Simulation summary

When unstrained ZrCo3B2 (P6/mmm) is measured, the volume is 10.39 Å³/atom (diffraction). Within PET-OMAD-S (machine-learned potential), ZrCo3B2 (P6/mmm, no. 191) (uniaxial [11-20] strain of -1%) is found to have an atomic volume of 10 A^3/atom.

Cs4ZnCl6 (Im-3m, no. 229) (at p = 3 GPa) was studied in PET-MAD-S 1.6 (machine-learned potential), where its atomic volume equals 36 A^3/atom.

As measured, SiO2 (C2221) has a volume of 15.08 Å³/atom (diffraction). orthorhombic tridymite (SiO2) (C2221, no. 20) was studied in BKS (force field), where its atomic volume equals 15 A^3/atom.

ordered In0.5Ga0.5N (Pmn21, no. 31) (uniaxial [010] strain of +1%) was studied in GFN1-xTB (tight binding), where its atomic volume equals 15 A^3/atom.

InScSe3 (P63/mmc) was studied in PW91, where its atomic volume equals 27 A^3/atom.

Ga2AlPAs2 (P3m1) (+0.5% biaxial strain in the (0001) plane) was studied in PBE, where its atomic volume equals 23 A^3/atom.

Within PBE+D3(BJ), PbZnNCl (P3m1, no. 156) is found to have an atomic volume of 23 A^3/atom.

Within GFN1-xTB (tight binding), CoNi3GeSi3 (Pm, no. 6) (at p = 6 GPa) (remark: doubtful: it relaxed to a cell whose proportions differ from the given one's by over 8%) is found to have an atomic volume of 13 A^3/atom.

Within PET-MAD-S 1.6 (machine-learned potential), ordered CdS0.25Se0.75 (Cm, no. 8) is found to have an atomic volume of 28 A^3/atom.

Within LDA, Ir2FeSn (Fm-3m, no. 225) is found to have an atomic volume of 15 A^3/atom.

SbBP2 (P3m1, no. 156) was studied in PET-MAD-S 1.6 (machine-learned potential), where its atomic volume equals 20 A^3/atom.

As measured, BAs (F-43m) has a volume of 13.63 Å³/atom (diffraction). Within GFN1-xTB (tight binding), BAs (P63/mmc, no. 194) is found to have an atomic volume of 17 A^3/atom.

Within PBE, InGaAlN3 (P3m1) (-1.5% biaxial strain in the (11-20) plane) is found to have an atomic volume of 10 A^3/atom.

spinel MnRh2O4 was studied in r²SCAN, where its atomic volume equals 11 A^3/atom.

Within PET-OMat-S (machine-learned potential), TaHfWC3 (I4mm, no. 107) is found to have an atomic volume of 11 A^3/atom.

Within PBEsol, ordered Zr0.25Ti0.75N (I4/mmm, no. 139) is found to have an atomic volume of 10 A^3/atom.